Calculated properties

Within r²SCAN, the (10-1) surface of Ba4PtSn11O16 in Pm (remark: may be polar) is found to have an E_surf of 0.4 J/m^2. Within DD-r2SCANH with spin-orbit coupling, BaSn3O4 in P-62c is found to have a calculated bandgap energy of 3.1 eV. orthorhombic Pr₃Au₄Si₄ in Immm was studied in r²SCAN, where its enthalpy of formation equals -0.8 eV atom⁻¹. A (211) slab of cubic ZrCu₂Cd in Fm3̄m was studied in r²SCAN, where its vacuum work function equals 4.0 eV. A (310) slab of tetragonal MgCd₄O₅ in I4/m was studied in r²SCAN, where its E_surf equals 0.8 J/m^2. Mn9Co7 in Pm-3m was studied in r²SCAN, where its mean E_vac for a set of vacancies equals 2.39 eV. orthorhombic Ti₈CN₃ in Cmmm was studied in r²SCAN, where its crystal density equals 4.85 g/cc, its E_hull (compound itself excluded from the hull) equals 0 meV per atom, its cohesive energy of the solid equals 6.24 eV atom⁻¹ and its DOS at the Fermi level equals 0.45 per eV per atom. Within r²SCAN, tetragonal Ag₅Au₄ in I4/mmm is found to have a modulus of rigidity (G) of 28 GPa and a modulus of elasticity in tension of 77 GPa. cubic YMgCu₄ in F4̄3m was studied in r²SCAN, where its crystal density equals 6.62 g/cc, its E_hull (compound itself excluded from the hull) equals -36 meV per atom, its cohesive energy of the solid equals 3.80 eV atom⁻¹ and its DOS at the Fermi level equals 0.39 per eV per atom. Within r²SCAN, rock salt zirconium nitride in Fm3̄m is found to have a bulk modulus of 264 GPa. In experiments on it, the bulk modulus is 216 GPa (single crystal, from measured single-crystal elastic constants). Within r²SCAN, Fe2Co4GaSi in R-3m is found to have an enthalpy of formation of -0.4 eV atom⁻¹. Within r²SCAN, B2 ScCu in Pm-3m is found to have a crystal density of 5.31 g/cc, an E_hull (compound itself excluded from the hull) of -37 meV per atom, a cohesive energy of the solid of 4.22 eV atom⁻¹ and a DOS at the Fermi level of 0.62 per eV per atom. stannite copper cadmium tin selenide was studied in GGA-PBEsol, where its crystal density equals 5.83 g/cc, its E_hull (compound itself excluded from the hull) equals 14 meV per atom and its DOS at the Fermi level equals 0.01 per eV per atom. Experimentally, it has a density of 5.77 g/cm³ (tetragonal, calculated from lattice parameters, X-ray). Within r2SCAN+rVV10, interstitial H in Mg2Sn2As3P in C2 (remark: may include the filling of a band) is found to have a single-atom hydrogen binding energy in the host of -1.41 eV. monoclinic Mg₂Sn₂SbP₃ in C2 was studied in r2SCAN+rVV10, where its calculated bandgap energy equals 1.2 eV. rhombohedral AgSc₈In₇F₄₈ in R3̄ was studied in r²SCAN, where its enthalpy of formation equals -3.4 eV atom⁻¹.